[GGA-PBEsol] tetragonal NiTi₂ [I4/mcm]: density of states within about 0.2 eV of the Fermi level = 1.509 states/eV per atom, elastic constant C11 = 173.3 GPa, elastic constant C12 = 177.9 GPa, elastic constant C13 = 107.2 GPa, elastic constant C33 = 228.2 GPa, elastic constant C44 = 6.85 GPa
[HSE06] Be2SSe [I-42d], -3% biaxial strain in the (100) plane, other dimensions held: computed smallest direct gap = 3.406 eV, hole mass (harmonic mean over directions) = 0.453 m_e, energy relative to the unstrained cell = 19.65 meV/atom, mean in-plane stress, positive in tension = -7.164 GPa
[GGA-PBEsol] orthorhombic InRhCa [Pnma]: elastic Debye temperature = 237.8 K
[r²SCAN+D3(BJ)] triclinic C₂₀H₁₄N₂O₈ [P-1], at 2 gigapascals: lattice constant a = 3.483 Å, lattice constant b = 9.867 Å, lattice constant c = 11.80 Å, density = 1.803 g/cm³, mean distance to the nearest neighbour = 1.140 Å, longest distance from O to its first shell of neighbours = 1.247 Å; vs expt.: C20H14N2O8 (P-1): a = 10.261, b = 12.294, c = 3.775 Å (single crystal, 296 K, single-crystal diffraction, on the paper's own axes)
[BEEF-vdW] monoclinic ordered Hf₀.₆Ti₀.₄SSe [Cm], -3% equibiaxial strain in (010): energy relative to the unstrained cell = 10.12 meV/atom, mean in-plane stress, positive in tension = -2.200 GPa
[r²SCAN] orthorhombic CuSrO₂ [Cmcm], +1% axial strain in the [010] direction: longest distance from O to its first shell of neighbours = 1.960 Å, mean transverse strain = -0.373 %
[r²SCAN+SOC] monoclinic Bi₂Sc₆SbSe₃ [C2/m]: density of states within about 0.4 eV of the Fermi level = 0.503 states/eV per atom
[GGA-PBEsol] monoclinic Au₄Pd₃Hf₂ [C2/m], +2.4% axial strain in the [010] direction: density of states within about 0.2 eV of the Fermi level = 0.332 states/eV per atom, energy relative to the unstrained cell = 3.389 meV/atom, uniaxial stress, positive in tension = 2.712 GPa
[HSE06@PBE] ZnSnSe₂, two-dimensional crystal: computed smallest direct gap = 2.256 eV
[GGA-PBEsol] tetragonal InPd₆V [P4/mmm]: density of states within about 0.2 eV of the Fermi level = 0.551 states/eV per atom, spin polarisation near the Fermi level = 25.98 %, largest spin moment on one atom = 0.198 μB
[PET-OMat-S (machine-learned potential)] Ba2Ca2ZnCu [Amm2]: shear modulus (Hill average) = 9.36 GPa, Young's modulus (Hill average) = 23.85 GPa, Poisson's ratio (Hill average) = 0.273, longitudinal speed of sound in a polycrystal = 2.898 km/s, transverse speed of sound in a polycrystal = 1.618 km/s, elastic Debye temperature = 160.3 K
[OFR2] tetragonal FeCo₂B₂ [P4/mbm]: net magnetic moment = 0.6 μB/atom
[SevenNet-l3i5+D3(BJ) (machine-learned potential)] C24Cl16N2 [P21/c]: lowest optical phonon at the zone centre (negative if imaginary) = 18.38 cm⁻¹
[GGA-PBEsol] anti-CdCl2-type Cs₂O, -1.5% equibiaxial strain in (0001) (remark: without LO-TO splitting): highest zone-center phonon frequency = 299 cm-1
[GGA-PBEsol] tetragonal GaNi₂Mg [P4/mmm]: density of states within about 0.4 eV of the Fermi level = 0.526 states/eV per atom
[GGA-PBEsol] orthorhombic V₂O₅ [Pbam] (remark: doubtful: it relaxed to a cell whose proportions differ from the given one's by over 8%): volume = 14 Å³/atom; vs expt.: V2O5 (Pmmn): volume 12.65 Å³/atom (diffraction)
[MS-PBEl] rhombohedral InBiTe₃ [R3m]: volume = 31 Å³/atom
[r²SCAN] InB3NP3 [Pm]: density of states within about 0.2 eV of the Fermi level = 0.180 states/eV per atom
[WC] tetragonal ordered Zr₀.₅Ti₀.₅PtSi [P-4m2]: mean electron effective mass = 0.51 m_e
[HSE06] rhombohedral Zn₆CdSe₇ [R3m], (0001) in-plane biaxial strain of +1.5%, no out-of-plane cell relaxation: mean electron effective mass = 0.12 m_e
[r²SCAN] tetragonal AlPt₂Ca [P4/mmm]: volume = 17 Å³/atom
[r²SCAN] trigonal Cr₄Ge₂CN [P-3m1], AFM, alternating (11-20) planes: density = 6.754 g/cm³, mean distance to the nearest neighbour = 2.159 Å
[HLE17] orthorhombic NbCs₃O₄ [Imm2]: mean electron effective mass = 0.64 m_e
[PET-OMat-S (machine-learned potential)] orthorhombic Pd₂SrAsP₃ [Imm2], +1.6% equibiaxial strain in (010): volume = 21 Å³/atom